DFT results

Sn₃Ta₂O₈ (No. 15) was studied in HSE06 hybrid DFT, where its net magnetic moment equals 0.00 μB per atom.
Within r2SCAN meta-GGA, Mg₈Zn₈Sn₈Ge₈AsN₃₁ (No. 1) is found to have a net magnetic moment of 0.00 μB per atom.
Within r2SCAN meta-GGA, MgZnSnIrSbO₈(0 1 1) (No. 19) (remark: perhaps lowered by a distortion) is found to have a surface energy of 1.33 J/m².
Within DFT (PBEsol), germanium oxide (No. 87) is found to have a calculated least direct gap of 2.90 eV. In experiments on GeO2 (rutile, P42/mnm), the band gap is 4.68 eV (10 K, optical absorption).
Within r2SCAN+rVV10, LaDyO₂Cl₂ (No. 129) is found to have a shear modulus of 40 GPa and a Young's modulus of 104 GPa.
Within r2SCAN meta-GGA, InRe₃N₆ (No. 193) is found to have a volume of 11.8 Å³ per atom.
ZnHfN2 (P3m1) was studied in r2SCAN meta-GGA, where its electronic permittivity by r2SCAN equals 7.47.
Within r2SCAN+rVV10, NaBaBi(BO₃)₂ (No. 148) is found to have a calculated least direct gap of 3.71 eV.
ZrW₂N₄ (No. 58) was studied in r2SCAN+rVV10, where its density equals 10.77 g/cm³, its energy above competing phases equals -105 meV/atom, its cohesive energy equals 7.12 eV/atom and its states at Fermi level equals 0.04 per eV per atom.
Interstitial H in Zn3Te2Se (I-4m2) was studied in r2SCAN, against HSE06's band edges, where its defect's donor level, below the conduction-band bottom equals 0.88 eV, its defect's acceptor level, above the valence-band top equals 1.17 eV, its defect's deepest level, from the nearer band edge equals 0.88 eV and its formation energy of interstitial H⁺ at the valence-band top equals 0.96 eV.
Within r2SCAN+rVV10, the (01-18) surface of Mg5Te4Se (R3m) (remark: perhaps lowered by a distortion) is found to have a surface energy of 0.57 J/m².
Within DD-r2SCANH, CaMg2N2 (P-3m1) is found to have an excess of the least direct gap over the band gap by DD-r2SCANH of 0.00 eV.
Within r2SCAN+D4, TaNi5Te2 (I4/mmm) is found to have a density of 9.21 g/cm³, an energy above competing phases of 11 meV/atom and a states at Fermi level of 0.52 per eV per atom.
Hf₆Ag₂Hg₄N₃ (No. 12) was studied in r2SCAN meta-GGA, where its shear modulus equals 61 GPa and its Young's modulus equals 158 GPa.
Within r2SCAN meta-GGA, Ca₃Co₄Si₄ (No. 217) is found to have a density of 4.37 g/cm³, an energy above competing phases of 8 meV/atom, a cohesive energy of 4.49 eV/atom and a states at Fermi level of 0.64 per eV per atom.
Within HSE06 hybrid DFT, Mg₇Zn₂As₂Te₆ (No. 164) is found to have a calculated band gap of 1.29 eV.
Within HSE06 hybrid DFT, KNaO (No. 129) is found to have a calculated least direct gap of 3.94 eV.
CuSc₂Hf₂N₅ (No. 166) was studied in HSE06 hybrid DFT, where its calculated band gap equals 1.55 eV.
CuTe (F-43m) was studied in r2SCAN meta-GGA, where its formation energy equals -0.06 eV per atom. In experiments on CuTe (Pmmn), the formation enthalpy is -6 kcal/mol (298 K).
Within r2SCAN meta-GGA, the (0001) surface of Mg2Sn5Te8 (R-3m) is found to have a surface energy of 0.09 J/m².
The H interstitial in TaAlB₄ (No. 71) was studied in r2SCAN meta-GGA, where its change of the cell's net moment with one H atom added equals 0.00 μB.
Within r2SCAN meta-GGA, Ba₅Au₆(1 0 1) (No. 65) is found to have a work function of 2.43 eV.
La₂CuO₂(O₂)₂ (No. 2) was studied in r2SCAN+U+rVV10, where its net magnetic moment equals 0.00 μB per atom.
GdCu31O48 (R3) was studied in r2SCAN+U, where its shear modulus equals 89 GPa and its Young's modulus equals 232 GPa.
Cu16Zn8ThGe7S32 (Cm) was studied in B3LYP, where its density equals 4.25 g/cm³.
Within r2SCAN meta-GGA, TlLa₁₅O₂₄(0001) (No. 148) is found to have a surface energy of 0.76 J/m².
GaB6 (C2/m) was studied in r2SCAN meta-GGA, where its density equals 3.57 g/cm³, its energy above competing phases equals 70 meV/atom, its cohesive energy equals 5.64 eV/atom and its states at Fermi level equals 0.06 per eV per atom.
Within r2SCAN meta-GGA, Ni₃Ga₂Si (No. 164) is found to have a shear modulus of 50 GPa and a Young's modulus of 138 GPa.
Hf₄Zr₈C₈S₅ (No. 160) was studied in r2SCAN meta-GGA, where its resistivity times mean free path equals 33.9 10⁻¹⁶ Ω m², its resistivity times mean free path, along the best axis equals 22.9 10⁻¹⁶ Ω m², its resistivity times mean free path, along the worst axis equals 798.3 10⁻¹⁶ Ω m² and its spin polarisation of the current, negative for the minority spin equals 0.00 %.
La₃Al (No. 139) was studied in DFT (PBEsol), where its shear modulus equals 23 GPa and its Young's modulus equals 58 GPa.
Nb₁₅VMn₁₅Si(213̄1) (No. 160) (spin-paired calculation) was studied in r2SCAN meta-GGA, where its surface energy equals 2.97 J/m².
Within r2SCAN+rVV10, Ge₂Te₂Se (No. 36) is found to have a volume of 26.1 Å³ per atom.